DFT results

| Compound | Symmetry | Case | expt. | Functional | Theoretical largest E$_g$ near the Fermi energy [eV] | Theoretical energy of the lowest unoccupied state relative to the highest occupied state [eV] |
|---|---|---|---|---|---|---|
| C2 Si1 Ti1 | P3m1 | - | - | WC | 0.810 | 0.810 |
| HfO2 | P42/nmc | - | HfO2 (phase not stated): band gap 6.0 eV (gate oxide) | LDA | 4.466 | 4.466 |
| Al2 In1 P3 | P3m1 | - | - | TPSS | 1.318 | 1.318 |
| sodium disulfide | P31m | neutral V$_{S}$ center (site 2 of 2), 36 atoms/cell | - | HSE06@PBE | 2.234 | 2.234 |
| Br1 Cs2 I5 Sn1 | I4mm | neutral Sn$_{i}$ center, 36 atoms/cell | Br1 Cs2 I5 Sn1 (alloy, Fm-3m): band gap 1.38 eV (film, optical absorption edge) | LDA | 0.670 | 0.000 |
| palladium thiophosphate | P$\bar{3}$m1 | Sb$_{P}$ center, on 1 of 4 sublattice sites | undoped Pd3P2S8 (P-3m1): optical gap 2.2 eV (approximate value) | PBE0 | 2.715 | 2.715 |
| wurtzite ZnO | P63mc | - | band gap 3.2 eV (bulk) | PBE+D3(BJ) | 0.733 | 0.733 |
| HgZn7S6Te2 | P3m1 | neutral S vacancy (site 3 of 6), 48-atom cell | - | HSEsol | 0.493 | 0.493 |